Crystal; Space group; System; Method; Remark; Result; measured
A15 Nb3Si; Pm-3n; -; SevenNet-0 (machine-learned potential); -; ΔE_f -0.3 eV/atom; -
intermetallic LaIr2Al2; I4/mmm, No. 139; same cell size and shape as LaIr2Ga2; PBEsol; -; "mean density of states in a window of roughly ±0.2 eV centred on E_F 0.503 states/eV per atom; Drude plasma energy ħω_p averaged over directions 4.629 eV; ab-plane unscreened plasma frequency 3.771 eV; unscreened plasma frequency along c 5.986 eV; ρ_0λ averaged over transport directions 13.67 10⁻¹⁶ Ω m²; in-plane ρλ product 20.59 10⁻¹⁶ Ω m²"; -
intermetallic RhIn2; Fm-3m, No. 225; -; r2SCAN-L; -; "mean Fermi velocity ⟨v_F⟩ 8.314 10⁵ m/s; E − E(I4/mcm) 11.17 meV per atom"; -
C1 P1 Ta4; C2/m, No. 12; -; GAM; -; calculated E_gap 0.0 eV; -
B1 Ga1 In1 P3; P63mc, No. 186; (0001) in-plane biaxial strain of -1%; PET-OMAD-S (machine-learned potential); -; lowest zone-center optical phonon frequency (negative if imaginary) 35.69 cm-1; -
Sb1 Se1 Y2; R-3m, No. 166; same cell size and shape as Sc2SbSe; r²SCAN; -; calculated E_gap 0.0 eV; -
ZnGeP2; C222; -; B3LYP; -; V/N 21 Å³ per atom; ZnGeP2 (I-42d): volume = 20.05 Å³/atom (diffraction)
B1 C1 Zr2; P4mm, No. 99; -; vdW-DF2; -; mean density of states in a window of roughly ±0.4 eV centred on E_F 0.415 states/eV per atom; -
intermetallic TaAgNi2; I4/mmm, No. 139; -; HSE06; -; calculated E_gap 0.0 eV; -
Hf3C; Immm; on the lattice of Ti3C; r²SCAN; without LO-TO splitting; highest optical phonon frequency at Γ 809 cm-1; -
CsAsN2; Fd-3m; -; r²SCAN; -; lowest zone-center optical phonon frequency (negative if imaginary) -221.2 cm-1; -
SiSn; Cm; -; r²SCAN; -; mean density of states in a window of roughly ±0.2 eV centred on E_F 0.033 states/eV per atom; -
Sn5Si7; Cm; at 1.5 GPa; PBEsol; -; V/N 26 Å³ per atom; -
intermetallic MgZrZn2; Amm2, No. 38; -; PBEsol; -; V/N 18 Å³ per atom; -
intermetallic Ca2AuAg; P4/mmm, No. 123; -; BLYP; -; ΔE_f -0.7 eV/atom; -
ordered HgGaSe1.5Te0.5; R3m, No. 160; same cell size and shape as In2Ga2Se3Te; HSE06+D3(BJ); doubtful; calculated minimum vertical band gap 0.786 eV; -